Simulation summary

Compound & Space group & Theory & Result & measured \\
\hline
Ni3Pd5Te & C2/m & GGA-PBEsol & calculated E_gap 0.0 eV & - \\
F18H3Li2NaTi3 & P1 & derived from DFT (r²SCAN) & E_g (r2SCAN starting point of G0W0) 5.03 eV & - \\
BeFe2 & Cmcm & GGA-PBEsol & theoretical density 6.87 g/cc; energy above the lowest-energy combination of other phases 64 meV/atom; density of states at the Fermi energy 0.64 per eV per atom & - \\
KMgMnF6 & Cccm & HSE & average altermagnetic spin splitting (HSE06) 0.100 eV & - \\
AuBiCs2 & Cmcm & r²SCAN & theoretical density 6.03 g/cc; energy above the lowest-energy combination of other phases 31 meV/atom; atomization energy per atom 2.28 eV/atom & - \\
In2Se5Zn2 & Pm & r²SCAN+rVV10 & ΔE_f -0.7 eV/atom & - \\
Ga2La5O2 & Ima2 & r²SCAN & ΔE_f -1.6 eV/atom & - \\
Hf2Nb2C3 & C2/m & r²SCAN & atomic volume 13 Å³ per atom & - \\
InIrTe & P3m1 & r²SCAN+rVV10 & theoretical density 10.41 g/cc; energy above the lowest-energy combination of other phases 319 meV/atom; atomization energy per atom 4.25 eV/atom; density of states at the Fermi energy 0.66 per eV per atom & - \\
alpha-As2Te3 & - & r²SCAN+rVV10 & atomic volume 29 Å³ per atom & volume 28.25 Å³/atom (diffraction) \\
NiSO3·5H2O & P1 & r²SCAN+rVV10 & G 16 GPa; Young's modulus 41 GPa & - \\
HfMnNiSi2Ti(1 0 0) & P21/m & r²SCAN+rVV10 & surface energy 2.7 J/m^2 & - \\